Simulation summary

| crystal | symmetry | case | experimental value | theory | remark | result |
|---|---|---|---|---|---|---|
| C3 Cs3 In1 K2 N6 | P1 | - | - | r2SCAN+rVV10 | - | volume 22.4 Å³/atom |
| In1 Mg2 Sb1 Te2 | Cmc21 | - | - | HSE06 | - | calculated least direct gap 1.65 eV; density 4.35 g/cm³ |
| Al7 Mn1 Nb7 O32 W1(110) | Pm | - | - | r2SCAN | perhaps lowered by a distortion | surface energy 1.21 J/m2 |
| B2 Ba1 Hf1 O6 | R-3 | F incorporated on the O sublattice (F_O) | - | the study of a defect in HSE06 (on r2SCAN's structures) | - | dopant donor level below the conduction-band bottom, by HSE06 1.65 eV; defect's acceptor level by HSE06, above the valence-band top 4.95 eV; defect's deepest level by HSE06, from the nearer band edge 1.65 eV |
| N40 Nb1 Zn19 Zr19 | Cm | - | - | r2SCAN | - | shear modulus 83 GPa; Young's modulus 216 GPa |
| Cs1 Sc1 Te4 | P4/nbm | - | - | r2SCAN+rVV10 | - | calculated band gap 0.11 eV |
| Cu2 K1 Ni1 O6 | Cmcm | - | - | r2SCAN | the magnetic order is undecided | largest atomic moment 0.74 μB; magnetisation 0.26 T; size of the spin polarisation at Fermi level 100 %; lead of parallel spins over the best other order 0.0 meV per magnetic atom |
| H1 Hf12 Mg4 N16 | Cm | without spin polarization | - | r2SCAN | - | volume 11.1 Å³/atom |
| Gd8Lu4Al17Si3O45N3 | P1 | - | - | r2SCAN | - | shear modulus 112 GPa; Young's modulus 280 GPa |
| D023 MnPd3(001) | I4/mmm | - | - | r2SCAN | - | surface energy 1.72 J/m2 |
| Ga5 In1 N4 O3 | P63/mmc | - | - | HSE06 | - | energy of formation -0.99 eV/atom |
| Mn1 O48 Ti23 | Cm | - | - | r2SCAN+U | the magnetic order is undecided | net moment 0.04 μB/atom |
| Cu2 Li1 P1 S4 | Pnma | - | - | HSE06+D3 | - | energy of formation -0.59 eV/atom |
| Cs3 Pt1 Rb1 Te1 | P21/m | - | - | r2SCAN+rVV10 | - | energy of formation -0.66 eV/atom |
| Ga3 O6 Sc1 | R3 | - | - | r2SCAN | - | density 5.73 g/cm³; energy above competing phases 48 meV/atom; cohesive energy 5.44 eV/atom |
| C6 N22 Si6 Zr21 | P-3m1 | compare: mixture | - | PBEsol | - | volume in PBEsol 11.48 Å³ per atom; formation energy in PBEsol -1.537 eV per atom |
| Be1 Ge5 Sb2 Ti4 | Amm2 | - | - | r2SCAN | - | bulk modulus 112 GPa |
| Be4 Mg3 Te7 | P21 | carriers: holes | - | HSE06 | - | hole mass in HSE06, in the lightest direction 0.41 mₑ; hole mass in HSE06, in the heaviest direction 0.92 mₑ; assured density-of-states mass of the holes in HSE06 0.56 mₑ; complexity factor of the holes in HSE06 0.9; assured complexity factor of the holes in HSE06 0.9; least vertical distance from the holes' band to the next, near its edge, in HSE06 0.03 eV |
| alpha-Ga2O3 | R-3c | gap: G0W0 | exciton binding 0.11 eV (from a fit to a strongly broadened absorption onset, by optical absorption and ellipsometry) | the Bethe-Salpeter equation (on r2SCAN's bands) | - | binding energy of the lowest singlet exciton by the Bethe-Salpeter equation 0.241 eV; height of the first bright exciton above the lowest singlet 0.000 meV; separation of the lowest singlet from the first that isn't dark 0.000 meV; total oscillator strength of the first bright exciton 0.67 per nm³; best-polarised oscillator strength of the first bright exciton 1.0 per nm³; height of the lowest singlet exciton above the lowest triplet 19.1 meV |
| B3 Be1 La1 Re1 | Pbam | - | - | r2SCAN | - | energy of formation -0.37 eV/atom |
| Cu2 S1 Se1(0001) | P-3m1 | - | - | r2SCAN | - | work function 6.02 eV |
| Li2In4GaAlSb4Te4 | P-42m | (110) surface | - | r2SCAN+rVV10 | may be polar | surface energy 0.57 J/m2 |
| Li14MnN5 | Cmcm | - | - | r2SCAN | - | net moment 0.00 μB/atom |
| Sr2Pt5B2 | P4/mmm | - | - | LDA | - | net moment 0.00 μB/atom |
| Al1 Nb1(100) | Cmmm | - | - | r2SCAN | - | work function 4.05 eV |
| layered LiCrO2 | - | - | - | HSE06 | - | calculated band gap 4.99 eV |
| As5 Nb6 Si7 | P4mm | - | - | r2SCAN | - | energy of formation -0.61 eV/atom |
| Cs1 K1 Si2 | I41/acd | - | - | r2SCAN+rVV10 | - | shear modulus 10 GPa; Young's modulus 25 GPa |
| B2 C2 Mg1 | P-31m | - | - | PBEsol | - | density 2.47 g/cm³; energy above competing phases 60 meV/atom |
| Cs3K9B24O40Br4 | Cm | - | - | r2SCAN | - | energy of formation -2.53 eV/atom |
| Cu16 Gd7 O32 Zn1 | P1 | - | - | r2SCAN+U | - | energy of formation -1.75 eV/atom |
| B1 Ir1 Mo1 Os1 | P-3m1 | - | - | r2SCAN | - | volume 12.8 Å³/atom |